Crystal  Space group  System  Theory  Remark  Result  measured
Ga8Se5S3  P3m1  -1% biaxial strain in the (0001) plane  PBE+D3(BJ)  -  theoretical band gap 1.25 eV  -
trigonal Te  P3121  +1.5% biaxial strain in the (11-20) plane  DFT (LDA)  without LO-TO splitting  highest zone-center phonon 124 cm⁻¹  unstrained Te (P3221): highest zone-centre phonon 142 cm⁻¹ (Raman)
lead titanate  #140  at 12 GPa  DFT-PBE  -  change in volume -5.927 %  -
FeMo  #67  -1% uniaxial strain along [100]  EAM (force field)  -  volume 13.8 Å³ per atom  -
antimony selenide  -  isolated sheet, -2% biaxial strain in its plane  DFT-HSE06  -  theoretical band gap 1.30 eV  -
rock-salt lanthanum nitride  -  -  DFT-PBEsol  -  bulk modulus 129 GPa  bulk modulus 135.5 GPa (powder, high-pressure XRD)
InPt2  Fd-3m  -  PET-OMAD-S (machine-learned potential)  -  volume 17.6 Å³ per atom  -
HfMoPb2S4  P-6m2  +4.5% uniaxial strain along [1-100], other dimensions held  rev-vdW-DF2  -  density of states within about 0.2 eV of the Fermi level 0.599 states/eV per atom; energy relative to the unstrained cell 16.73 meV/atom; uniaxial stress, positive in tension 4.994 GPa  -